| Formula | Symmetry | System | Method | Remark | Result | experiment |
|---|---|---|---|---|---|---|
| TaZr$_2$C$_3$ | P-3m1, No. 164 | - | MS0 | - | density of states within about 0.2 eV of the Fermi energy 0.233 states/eV per atom | - |
| PtGeSTe | C2/m, No. 12 | - | DFT-PBEsol | - | Pt-site bond length averaged over the 6 nearest neighbours 2.696 Å | - |
| TlHg$_2$LiSeS$_3$ | Cm, No. 8 | - | PET-MAD-S 1.6 (machine-learned potential) | - | mean atomic volume 25.8 Å3/atom | - |
| CuRh$_5$ | P4/mmm, No. 123 | P = 12 GPa | DFT-r2SCAN | - | (V − V$_0$)/V$_0$ -4.155 % | - |
| Ni$_2$Nb | Immm, No. 71 | - | PET-OMat-S (machine-learned potential) | without LO-TO splitting | highest Γ-point phonon frequency 228 cm-1 | - |
| CoAu$_7$ | Fm-3m, No. 225 | - | LDA+SOC | not the ground state | total magnetic moment per atom 0.19 Bohr magnetons per atom | - |
| AgInTe2 | I-42d | at 1 GPa | DFT-r2SCAN | without LO-TO splitting | highest Γ-point phonon frequency 170 cm-1 | AgInTe2 (I-42d) at ambient pressure: highest zone-centre phonon = 168 cm⁻¹ (far-infrared reflectivity) |
| MoO$_2$Cl$_2$ | Pmc2$_1$, No. 26 | - | rVV10 | - | enthalpy of formation -1.63 eV per atom | MoO2Cl2 (phase not stated): formation enthalpy = -171.4 kcal/mol (298 K) |